DFT results

We ran DFT-PBEsol on VP₂ (P6/mmm, hexagonal) (remark: doubtful) and found that its average Fermi velocity is 4.673 10⁵ m/s.
When tetragonal ZrO₂ ([001] axis strained by +2%, remaining dimensions unchanged) is calculated with CHGNet 0.3.0 (machine-learned potential) (remark: without LO-TO splitting), the highest phonon wavenumber at q = 0 (without LO–TO splitting) is 561 1/cm. In the lab, unstrained ZrO2 (tetragonal, P42/nmc) shows a highest zone-centre phonon of 648 cm⁻¹ (powder, Raman spectroscopy).